Computed values

According to rev-vdW-DF2, Mo3S2Se3Te (Cm) (remark: doubtful) has an electron effective mass of 0.61 electron masses.
According to DFT-HSE06, the (0001) surface of PdAu3 (P63/mmc) (9.4 Å film) (remark: doubtful) has a work function of 5.11 eV.
According to TPSS, a MgB4(001) slab (Pnma) (7.4 Å film) has a work function of 3.62 eV.
At the DFT-r2SCAN level, TlCr5Se8 (C2/m) shows a lattice constant a of 18.95 Å, a lattice constant b of 3.666 Å and a lattice constant c of 9.089 Å. When it is measured, a = 18.699, b = 3.594, c = 8.942 Å (diffraction, on the paper's own axes).
At the DFT-PBEsol level, a FeNb2O6(010) slab (C2/m) (3.7 Å film) shows a magnetic moment of 0.44 μB per atom.
At the DFT-r2SCAN level, a Nb4NiP(101) slab (P4/mcc) (7.7 Å film) shows a surface energy of 2.38 J/m².
According to DFT-r2SCAN, RhPt8Al2 (C2/m) has a density of states within about 0.4 eV of the Fermi level of 0.775 states/eV per atom.
According to revTPSS, Ca6Sn2O (Fm-3m) has a computed band gap of 0.20 eV.
According to DFT-HSE06, a W2P3(001) slab (C2/m) (7.6 Å film) (remark: doubtful: it includes the strain energy of another functional's geometry) has a surface energy of 2.04 J/m².
According to DFT-PBEsol, a neutral vacant molybdenum site (Va_Mo) in B2 WMo (Pm-3m) (32-atom cell, Mo-rich) (remark: doubtful) has a formation energy of 3.39 eV.
At the DFT-HSE06 level, a SrCo4Ge6(001) slab (I-42m) (8.5 Å film) shows a computed smallest direct gap of 0.213 eV.
At the r2SCAN-L level, a neutral vacant scandium site (Va_Sc) (next to 4 Hf, 4 Mg and 4 Sc) in Mg3Sc4Hf (P4/mmm) (32-atom cell, from the pure elements) (remark: doubtful: it includes the strain energy of another functional's geometry) shows a formation energy of 2.16 eV.
According to DFT-PBEsol, Pd8SbSe2 (C2/m) has a volume of 15.7 Å³ per atom.
At the DFT (LDA) level, InGaAlSb3 (P3m1) (remark: doubtful: it includes the strain energy of another functional's geometry) shows a formation energy of -0.13 eV per atom.
According to DFT-PBEsol, a NbVSb4(010) slab (Cm) (7.2 Å film) has a density of states within about 0.2 eV of the Fermi level of 0.695 states/eV per atom.
According to HISS, a Ti3Cu2(110) slab (I4/mmm) (8.7 Å film) has a work function of 4.44 eV.
According to DFT-PBEsol, a Fr2WOCl5(100) slab (I4mm) (7.1 Å film) has a density of states within about 0.2 eV of the Fermi level of 0.538 states/eV per atom.
According to DFT-r2SCAN, a Hf3Ti2In(010) slab (Cmmm) (13.2 Å film) has a work function of 3.99 eV.
According to DFT-PBEsol, CePdSb (P63/mmc) (remark: without LO-TO splitting) has a highest zone-center phonon of 201 cm⁻¹.
According to DFT-PBEsol, HfTi4NbN6 (P4/mmm) has a density of states within about 0.4 eV of the Fermi level of 0.418 states/eV per atom.
According to DFT-HSE06, a LaRhNiSnAs(100) slab (P4/nmm) (6.4 Å film) has a computed band gap of 0.00 eV.
At the r2SCAN+D3(BJ) level, a neutral vacant zirconium site (Va_Zr) in ZrVPt6 (P4/mmm) (32-atom cell, from the pure elements) shows a formation energy of 4.75 eV.
According to DFT-HSE06, the (10-10) surface of CaSb (P63/mmc) (16.4 Å film) (remark: doubtful) has a work function of 3.04 eV.
According to DFT-r2SCAN, substitutional zinc on the copper site (Zn_Cu) (site 2 of 3) in Co2NiCu3Al6 (Cm) (1 in 9) (remark: doubtful) has a substitution energy of 0.75 eV.
According to DFT-PBEsol, a Ni2B(001) slab (Pnma) (6.2 Å film) has a density of states within about 0.2 eV of the Fermi level of 0.583 states/eV per atom.
According to SevenNet-l3i5+D3(BJ) (machine-learned potential), RbGaH (C2/m) has a volume of 23.0 Å³ per atom.
At the DFT-r2SCAN level, a Ni7As2Te(100) slab (I4/mmm) (5.7 Å film) shows a mean distance to the nearest neighbour of 2.340 Å, a distance between the film's outermost nuclei of 5.343 Å and a shortest distance between two atoms of 2.251 Å.
According to r2SCAN+SOC, substitutional gallium on the molybdenum site (Ga_Mo) in alpha-MoB2 (1 in 8) has a substitution energy of 2.77 eV.
According to DFT-HSE06, Al4As3Sb (Cm) has a computed widest gap near the Fermi level of 1.820 eV and a computed gap between filled and empty levels of 1.820 eV.
At the DFT-HSE06 level, a La3Pt4Ge2(010) slab (C2/m) (8.6 Å film) (remark: doubtful: it includes the strain energy of another functional's geometry) shows a surface energy of 1.19 J/m².
According to DFT-HSE06, substitutional tellurium on the iodine site (Te_I) (next to 2 Ca and 1 Sr) in a sheet of Sr2CaI6 (1 in 18) has a lattice constant a of 4.803 Å, a lattice constant b of 24.45 Å, a height between the outermost atoms of 3.721 Å, a mean distance from the doped site to its 3 nearest neighbours of 3.197 Å and a change in area per atom of 1.154 %.
At the DFT-HSE06 level, substitutional aluminum on the boron site (Al_B) in Sc2Rh4Cu2B (I4/mmm) (1 in 4) shows a density of states within about 0.4 eV of the Fermi level of 0.198 states/eV per atom.